Computed values

crystal  symmetry  system  functional  remark  net magnetic moment [μB per atom]  experiment
orthorhombic Co5 Ir1 Mo1 Ta1  No. 38  (001) biaxial strain, ε = +2%  r²SCAN  doubtful  0.47  -
monoclinic Mn1 S2 Zn1  No. 8  (010) biaxial strain, ε = +1%  HSE  -  0.00  -
rhombohedral Co2 Rh1 Ru1  No. 166  -  RPBE  -  0.76  -
rhombohedral C1 Hf3 N4 V2  No. 160  -  TPSS  doubtful  0.04  -
CdCuSn2O6  R3  -  HSE  -  0.10  -
Ca2NiNbO6  P21/m  -  PBE+U  -  0.10  -
CoNi4B2Si  I4/mcm  -  GGA-PBE  -  0.00  -
CdMnTi2O6  R-3  R-3 order with 0% unlike pairs  GGA-PBE  not the ground state  0.50  -
hexagonal Mo1 Se4 V1  No. 187  cell parameters taken from MoVS4  rev-vdW-DF2  -  0.06  -
tetragonal La1 O2 S1 V1  No. 123  -  GGA-PBEsol  doubtful  0.21  -
cubic Ba1 Ca1 Mn2 O6  No. 225  -  GGA-PBEsol  not the ground state  0.60  -
spinel GeFe2O4  -  -  optB86b-vdW  -  1.14  -
orthorhombic F5 Fe1 O15 V9  No. 38  -  PBE+U  -  0.60  -
Hf1 S4 V1  -  two-dimensional crystal, +1.6% in-plane uniaxial strain perpendicular to the shortest lattice vector  r2SCAN+rVV10  -  0.17  -
MnFePtNi5  Immm  -  GGA-PBE  -  1.24  -
cubic Co1 Mo1  No. 221  cell parameters taken from WMo  optB88-vdW  -  1.20  -
orthorhombic La1 Mn1 Si2  No. 63  (100) biaxial strain, ε = +1.2%  RPBE  -  0.48  unstrained La1 Mn1 Si2 (Cmcm): saturation moment per atom = 0.45 μB (powder, 4.2 K, magnetisation extrapolated to infinite field)
Ni  Fm-3m  -  WC  -  0.62  saturation moment per atom = 0.6 μB (fcc)
PdNi  R-3m  -  GGA-PBE  -  0.54  -
orthorhombic Co2 Ni1 Pt1  No. 65  -  GGA-PBE  -  1.13  -
hexagonal Co3 Si1 Ta2  No. 194  -  GGA-PBE  -  0.00  -
trigonal Al2 Co2 Ni1  No. 156  -  WC  -  0.36  -
cubic Co1 La2 O6 Ti1  No. 225  at 4 gigapascals  PBEsol+U  -  0.30  -
tetragonal Cd1 Co1 F4  No. 123  -  GGA-PBE  -  0.00  -